{"compound": "tetragonal Ga3PdIr2", "space_group": "P4/mmm, no. 123", "method": "r2SCAN", "electrical resistivity at 300 K [μΩ cm]": 15.7}
{"compound": "trigonal Al2Cu2Ru", "space_group": "P3m1, no. 156", "method": "AM05", "heat of formation [eV per atom]": -0.12}
{"compound": "rhombohedral AlSc2YN4", "space_group": "R3m, no. 160", "method": "PET-OMAD-S (machine-learned potential)", "remark": "without LO-TO splitting", "highest-frequency Γ mode without LO–TO splitting [cm⁻¹]": 673}
{"compound": "rhombohedral In3Te4", "space_group": "R-3m, no. 166", "system": "-1.5% uniaxial strain along [1-100]", "method": "r2SCAN+D3(BJ)", "mean transverse strain ε_trans [%]": 0.498}
{"compound": "trigonal TaNbCN", "space_group": "P31m, no. 157", "method": "PBEsol", "heat of formation [eV per atom]": -0.78}
{"compound": "monoclinic MoW4Nb", "space_group": "C2/m, no. 12", "system": "-1.5% uniaxial strain along [010]", "method": "MACE-MPA-0 (machine-learned potential)", "strain energy E_s [meV per atom]": 3.709, "applied uniaxial stress (σ > 0 for tension) [GPa]": -4.859}
{"compound": "monoclinic B4N3P", "space_group": "Cm, no. 8", "method": "r2SCAN", "orientationally averaged effective hole mass (harmonic average) [m_e]": 0.309}
{"compound": "orthorhombic barium orthostannate", "space_group": "Pbam, no. 55", "system": "on the lattice of Ba2PtO4", "method": "HSE06", "calculated minimum direct band gap [eV]": 4.233}
{"compound": "trigonal GaInAg2O4", "space_group": "P-3m1, no. 164", "method": "PBEsol", "remark": "without LO-TO splitting", "highest-frequency Γ mode without LO–TO splitting [cm⁻¹]": 657}
{"compound": "trigonal WVS2Te2", "space_group": "P3m1, no. 156", "method": "rVV10", "total magnetic moment per atom [μB per atom]": 0.13}
{"compound": "TiAl2", "space_group": "P6222", "system": "on the lattice of TiSi2", "method": "HISS", "electronic DOS in a window of about ±0.2 eV centered on the Fermi energy [states/eV per atom]": 0.597}
{"compound": "rhombohedral SrBaAsBr", "space_group": "R3m, no. 160", "method": "DSH", "calculated E_g [eV]": 2.58}
{"compound": "MgZr2In", "space_group": "Cmmm", "method": "HISS", "electronic DOS in a window of about ±0.4 eV centered on the Fermi energy [states/eV per atom]": 0.640}
{"compound": "tetragonal Mg2GeSe4", "space_group": "I-42m, no. 121", "method": "LDA", "volume [Å3/atom]": 26.1}
{"compound": "rhombohedral AlPd3Ca2", "space_group": "R-3m, no. 166", "method": "MACE-MPA-0 (machine-learned potential)", "volume [Å3/atom]": 19.3}
{"compound": "cubic InCu4Mn", "space_group": "F-43m, no. 216", "system": "+3% uniaxial strain along [110]", "method": "PBEsol+SOC", "electronic DOS in a window of about ±0.2 eV centered on the Fermi energy [states/eV per atom]": 0.344, "maximum site-projected spin moment [μ_B]": 3.861, "maximum on-site orbital magnetic moment (absolute value) [μ_B]": 0.009, "experimental value": "unstrained InCu4Mn (P63mc): ordered moment 4.5 μB (for Mn, at 22 K, by neutron diffraction)"}